1. orthorhombic Ba₂PtIrN₂ (Pmmm, orthorhombic): r²SCAN ΔH_f -0.72 eV per atom
2. rhombohedral boron phosphide (R3m, rhombohedral): PBE0 ΔH_f -0.49 eV per atom [expt.: BP (F-43m): formation enthalpy -115 kJ/mol, or -0.598 eV per atom (give or take 0.024, from β-rhombohedral boron and white phosphorus, at 298 K, by fluorine combustion calorimetry)]
3. rhombohedral cadmium orthotellurate (R3, rhombohedral): HSE ΔH_f -1.12 eV per atom
4. orthorhombic AcCrS₃ (Imma, orthorhombic): r2SCAN+rVV10 ΔH_f -1.78 eV per atom
5. monoclinic Na₄Ba₃SrH₁₂ (Pm, monoclinic): r²SCAN ΔH_f -0.47 eV per atom
6. monoclinic LiZn₄P₃ (Cm, monoclinic): r²SCAN ΔH_f -0.38 eV per atom
7. UBe16C9 (P63/mmc): r²SCAN ΔH_f -0.26 eV per atom
8. hexagonal scandium phosphide (P6̄m2, hexagonal): r²SCAN ΔH_f -1.35 eV per atom [expt.: ScP (Fm-3m): formation enthalpy -343 kJ/mol (298 K, Knudsen effusion at 1767-2209 K)]
9. tetragonal NaLiIn₅ (P4/mmm, tetragonal): r²SCAN ΔH_f -0.16 eV per atom
10. orthorhombic YAlS₃ (Ama2, orthorhombic): r2SCAN+rVV10 ΔH_f -1.79 eV per atom
11. cubic LiTl₂GaF₆ (Fm3̄m, cubic): r²SCAN ΔH_f -2.61 eV per atom
12. zircon-type lutetium orthovanadate: r²SCAN ΔH_f -3.25 eV per atom
13. BaTe3 (P-421m): r2SCAN+rVV10 ΔH_f -1.08 eV per atom
14. tetragonal RaTiN₂ (P4/nmm, tetragonal): r²SCAN ΔH_f -1.39 eV per atom
15. moschelite (mercury(I) iodide): rev-vdW-DF2 ΔH_f -0.23 eV per atom [expt.: formation enthalpy -121.34 kJ/mol for Hg2I2, or -0.3144 eV/atom (298 K)]
16. orthorhombic TlPb₂Te₂Br (Immm, orthorhombic): r²SCAN ΔH_f -0.63 eV per atom
17. tetragonal TeI₂Br (P4̄2₁m, tetragonal): r2SCAN+D4 ΔH_f -0.16 eV per atom
18. monoclinic CrOBr₂ (C2/m, monoclinic): r2SCAN+rVV10 ΔH_f -1.25 eV per atom
19. trigonal CdZnGe₂O₆ (P3̄, trigonal): HSE ΔH_f -1.54 eV per atom
20. CsScCl3 (P63/mmc): GGA-PBEsol ΔH_f -2.08 eV per atom
21. hexagonal Zr₆RuPb₂ (P6̄2m, hexagonal): r²SCAN ΔH_f -0.36 eV per atom
22. triclinic Sr₂Re₃O₁₂I (P1̄, triclinic), spin-restricted: r²SCAN ΔH_f -2.17 eV per atom
23. BaSrHf2O6 (Imm2): r²SCAN ΔH_f -3.64 eV per atom
24. SrAu (Cmcm): r²SCAN ΔH_f -0.82 eV per atom